First-principles data

orthorhombic MnMoTeO6 [P21212] / a Pourbaix diagram (r2SCAN+rVV10, with tabulated energies of ions and oxides) / maximum percentage of non-O, non-H atoms lost to dissolution or gas evolution at pH 0 from 1.23 to 1.8 V 100 % / Pilling–Bedworth ratio for the O-containing solids formed at the material's least stable point from 1.23 to 1.8 V at pH 0 0.0 / highest energy above the Pourbaix hull at pH 0 for potentials from 1.23 to 1.8 V 0.50 eV/atom